W3O6(P2O7) (Pnma): calculated and measured properties

Volume: calculated: r2SCAN+rVV10 13.59 Å³/atom | lab: 13.77 Å³/atom (diffraction)